orthorhombic Na2PtS2 [Immm] (uniaxial strain ∥ [010]: -1.6%) was studied in DFT-HSE06, where its lattice parameter a equals 3.530 angstrom, its lattice constant b equals 6.603 angstrom, its c equals 8.504 angstrom, its crystal density equals 5.113 g/cm3, its mean nearest-neighbour distance equals 2.602 angstrom and its minimum first-shell coordination distance d_min of Pt equals 2.346 angstrom.
Within DFT-r2SCAN, HfZrGe2O8 [P-42m] is found to have a lattice parameter a of 4.841 angstrom, a c of 5.415 angstrom, a crystal density of 7.106 g/cm3 and a mean nearest-neighbour distance of 1.934 angstrom.
orthorhombic TiRhPtCu [Pmmm] (at a pressure of 6 GPa) was studied in DFT-r2SCAN, where its lattice parameter a equals 3.497 angstrom, its lattice constant b equals 3.843 angstrom, its c equals 4.004 angstrom, its crystal density equals 12.63 g/cm3 and its mean nearest-neighbour distance equals 2.598 angstrom.
Within DFT-r2SCAN, Nb5Mo3 [P4/mmm] is found to have a lattice parameter a of 3.232 angstrom, a c of 13.02 angstrom, a crystal density of 9.189 g/cm3, a mean nearest-neighbour distance of 2.775 angstrom, a minimum first-shell coordination distance d_min of Nb of 2.766 angstrom and a largest Nb–ligand distance in the first coordination shell of 3.329 angstrom.
triclinic C6Al2Cl10N2S4 [P-1] (at a pressure of 2 GPa) was studied in r²SCAN+D3(BJ), where its lattice parameter a equals 6.654 angstrom, its lattice constant b equals 6.917 angstrom, its c equals 11.27 angstrom, its crystal density equals 2.252 g/cm3, its mean nearest-neighbour distance equals 1.757 angstrom and its minimum first-shell coordination distance d_min of N equals 1.338 angstrom. When C6Al2Cl10N2S4 (P-1) is measured, a = 7.202, b = 7.229, c = 11.284 Å (293 K, X-ray diffraction, on the paper's own axes).
Within PBE+U, CoSb2MnO6 [C2/c] is found to have a lattice parameter a of 9.554 angstrom, a lattice constant b of 6.270 angstrom, a c of 9.266 angstrom and a conventional unit-cell parameter β of 102.0 °.
monoclinic Fe3In4 [C2/m] (at a pressure of 12 GPa) was studied in DFT-PBEsol, where its lattice parameter a equals 10.99 angstrom, its lattice constant b equals 4.145 angstrom, its c equals 5.383 angstrom, its crystal density equals 9.238 g/cm3, its mean nearest-neighbour distance equals 2.458 angstrom and its minimum first-shell coordination distance d_min of In equals 2.524 angstrom.
Ca2PdH4 [I4/mmm] was studied in DFT-r2SCAN, where its lattice parameter a equals 3.550 angstrom, its c equals 13.82 angstrom, its crystal density equals 3.636 g/cm3 and its mean nearest-neighbour distance equals 1.990 angstrom.
Within DFT-r2SCAN, monoclinic FeSi [P21/c] (uniaxial strain ∥ [100]: +0.8%) is found to have a lattice parameter a of 4.366 angstrom, a lattice constant b of 4.393 angstrom, a c of 5.150 angstrom, a crystal density of 6.420 g/cm3, a mean nearest-neighbour distance of 2.301 angstrom and a minimum first-shell coordination distance d_min of Si of 2.301 angstrom. In experiments on unstrained FeSi (P213), the density is 6.1 g/cm³.
hexagonal MnNiGe [P63/mmc] (FM configuration) was studied in DFT-PBEsol, where its lattice parameter a equals 4.012 angstrom, its c equals 5.161 angstrom, its crystal density equals 8.599 g/cm3 and its mean nearest-neighbour distance equals 2.404 angstrom. In the lab, MnNiGe (NiAs type, P63/mmc) shows a = 4.06 Å.
trigonal SnPt2S4Se2 [P3m1] (-0.75% equibiaxial strain in (0001)) was studied in HSE06+D3, where its lattice parameter a equals 3.591 angstrom, its c equals 16.89 angstrom, its crystal density equals 7.000 g/cm3, its mean nearest-neighbour distance equals 2.460 angstrom, its minimum first-shell coordination distance d_min of Sn equals 2.544 angstrom and its largest Sn–ligand distance in the first coordination shell equals 2.640 angstrom.
tetragonal Sc4RuCo [I422] (at a pressure of 4 GPa) was studied in DFT-r2SCAN, where its lattice parameter a equals 6.233 angstrom, its c equals 5.695 angstrom, its crystal density equals 5.102 g/cm3, its mean nearest-neighbour distance equals 2.700 angstrom, its minimum first-shell coordination distance d_min of Sc equals 2.700 angstrom and its largest Sc–ligand distance in the first coordination shell equals 2.700 angstrom.
Within DFT-PBEsol, Tb2O3 [P-3m1] is found to have a lattice parameter a of 3.668 angstrom, a c of 5.765 angstrom, a crystal density of 9.041 g/cm3, a mean nearest-neighbour distance of 2.275 angstrom, a minimum first-shell coordination distance d_min of Tb of 2.206 angstrom and a largest Tb–ligand distance in the first coordination shell of 2.549 angstrom. When Tb2O3 (Ia-3) is measured, the density is 7.87 g/cm³.
Ba4Sn2Bi5 [P2/m] was studied in DFT-r2SCAN, where its lattice parameter a equals 8.274 angstrom, its lattice constant b equals 5.159 angstrom, its c equals 9.914 angstrom, its crystal density equals 7.219 g/cm3, its mean nearest-neighbour distance equals 3.262 angstrom and its conventional unit-cell parameter β equals 95.42 °.
Within DFT-HSE06, cubic Cs2AgRhF6 [Fm-3m] is found to have a lattice parameter a of 8.940 angstrom, a crystal density of 5.490 g/cm3 and a mean nearest-neighbour distance of 2.277 angstrom.
orthorhombic ordered Ga0.625Al0.375Sb [Amm2] was studied in DFT-r2SCAN, where its lattice parameter a equals 4.353 angstrom, its lattice constant b equals 17.41 angstrom, its c equals 12.31 angstrom, its crystal density equals 5.000 g/cm3 and its mean nearest-neighbour distance equals 2.661 angstrom.
triclinic Na2Ba2UO2S4 [P-1] (+1.5% equibiaxial strain in (001)) was studied in DFT-r2SCAN, where its lattice parameter a equals 6.484 angstrom, its lattice constant b equals 6.842 angstrom, its c equals 6.730 angstrom, its crystal density equals 4.559 g/cm3, its mean nearest-neighbour distance equals 2.440 angstrom and its minimum first-shell coordination distance d_min of Na equals 2.440 angstrom.
Within r²SCAN+D3(BJ), triclinic C18H16N2O4 [P-1] (at a pressure of 3 GPa) is found to have a lattice parameter a of 5.586 angstrom, a lattice constant b of 7.263 angstrom, a c of 8.378 angstrom, a crystal density of 1.674 g/cm3, a mean nearest-neighbour distance of 1.123 angstrom and a minimum first-shell coordination distance d_min of H of 1.076 angstrom. In experiments on C18H16N2O4 (P-1), a = 5.741, b = 8.219, c = 8.838 Å (single crystal, 293 K, single-crystal X-ray diffraction, on the paper's own axes).
Within DFT-r2SCAN, monoclinic Ga4TiO8 [C2/m] (at a pressure of 4 GPa) is found to have a lattice parameter a of 12.10 angstrom, a lattice constant b of 3.020 angstrom, a c of 9.474 angstrom, a crystal density of 5.291 g/cm3, a mean nearest-neighbour distance of 1.866 angstrom and a minimum first-shell coordination distance d_min of O of 1.820 angstrom.
orthorhombic ordered Hf0.25Ti0.75O2 [Immm] (uniaxial strain ∥ [100]: +0.8%) was studied in DFT-HSE06, where its lattice parameter a equals 6.086 angstrom, its lattice constant b equals 6.521 angstrom, its c equals 6.584 angstrom, its crystal density equals 5.720 g/cm3, its mean nearest-neighbour distance equals 1.959 angstrom and its minimum first-shell coordination distance d_min of O equals 1.934 angstrom.
Within DFT-PBEsol, trigonal Ca3Cu2Zn2P4 [P-3m1] is found to have a lattice parameter a of 3.993 angstrom, a c of 14.53 angstrom, a crystal density of 4.157 g/cm3 and a mean nearest-neighbour distance of 2.517 angstrom. As measured, Ca3Cu2Zn2P4 (P-3m1) has a = 4.034, c = 14.604 Å (diffraction).
Within DFT-r2SCAN, Nb12O29 [C2/m] is found to have a lattice parameter a of 20.82 angstrom, a lattice constant b of 3.816 angstrom, a c of 15.76 angstrom, a crystal density of 4.553 g/cm3, a mean nearest-neighbour distance of 1.866 angstrom and a conventional unit-cell parameter β of 113.1 °. In experiments on it, a = 20.717 Å (diffraction, on the paper's own axes).
Within DFT-r2SCAN, W2Mo2CrC5 [Amm2] (-4.5% biaxial strain in the (001) plane) is found to have a lattice parameter a of 2.673 angstrom, a lattice constant b of 2.754 angstrom, a c of 25.56 angstrom, a crystal density of 11.85 g/cm3, a mean nearest-neighbour distance of 2.104 angstrom and a minimum first-shell coordination distance d_min of C of 2.051 angstrom.
monoclinic ordered RuAs1.5P0.5 [Pm] (-1.2% equibiaxial strain in (001)) was studied in DFT-HSE06, where its lattice parameter a equals 5.262 angstrom, its lattice constant b equals 2.902 angstrom, its c equals 6.129 angstrom, its crystal density equals 8.125 g/cm3, its mean nearest-neighbour distance equals 2.370 angstrom and its minimum first-shell coordination distance d_min of As equals 2.378 angstrom.
cubic Sr3PbO4 [Pm-3m] was studied in DFT-HSE06, where its lattice parameter a equals 5.165 angstrom, its crystal density equals 6.438 g/cm3 and its mean nearest-neighbour distance equals 2.582 angstrom.
Within DFT-HSE06, Na2Li2MgZnTe4 [Cm] (+3.6% uniaxial strain along [010]) is found to have a lattice parameter a of 17.06 angstrom, a lattice constant b of 4.697 angstrom, a c of 7.775 angstrom, a crystal density of 3.946 g/cm3, a mean nearest-neighbour distance of 2.805 angstrom and a minimum first-shell coordination distance d_min of Na of 3.106 angstrom.
orthorhombic In5N2Sb3 [Imm2] (uniaxial strain ∥ [010]: -0.8%) was studied in DFT-r2SCAN, where its lattice parameter a equals 3.486 angstrom, its lattice constant b equals 24.34 angstrom, its c equals 5.561 angstrom, its crystal density equals 6.809 g/cm3, its mean nearest-neighbour distance equals 2.477 angstrom and its minimum first-shell coordination distance d_min of N equals 2.131 angstrom.
Within DFT-r2SCAN, hcp Cd (at a pressure of 3 GPa) (remark: doubtful: the k-mesh, or the interpolation on it, may be too coarse) is found to have a lattice parameter a of 2.998 angstrom, a c of 5.278 angstrom, a crystal density of 9.090 g/cm3, a mean nearest-neighbour distance of 2.998 angstrom, a minimum first-shell coordination distance d_min of Cd of 2.998 angstrom and a largest Cd–ligand distance in the first coordination shell of 3.156 angstrom. In the lab, Cd (hcp, P63/mmc) at ambient pressure shows a = 2.97 Å and a density of 8.64 g/cm³ (293 K).
AlB2-type WB2 was studied in DFT-r2SCAN, where its lattice parameter a equals 3.007 angstrom, its c equals 3.349 angstrom, its crystal density equals 13.01 g/cm3 and its mean nearest-neighbour distance equals 1.962 angstrom. As measured, it has a = 3.02, c = 3.05 Å (AlB2 type). As measured, WB2 (hexagonal) has a density of 12.75 g/cm³.
rhombohedral Ti2Si5C7 [R3m] was studied in DFT-r2SCAN, where its lattice parameter a equals 3.141 angstrom, its c equals 54.61 angstrom, its crystal density equals 3.418 g/cm3 and its mean nearest-neighbour distance equals 1.907 angstrom.
Within DFT-HSE06, double perovskite Sr2CoNbO6 [Fm-3m] is found to have a lattice parameter a of 7.746 angstrom, a crystal density of 6.046 g/cm3 and a mean nearest-neighbour distance of 2.081 angstrom.
Within DFT-r2SCAN, monoclinic Ca2Pd6Ga [C2/m] (uniaxial strain ∥ [100]: -1%) is found to have a lattice parameter a of 9.611 angstrom, a lattice constant b of 5.677 angstrom, a c of 6.126 angstrom, a crystal density of 8.087 g/cm3, a mean nearest-neighbour distance of 2.587 angstrom and a minimum first-shell coordination distance d_min of Pd of 2.457 angstrom.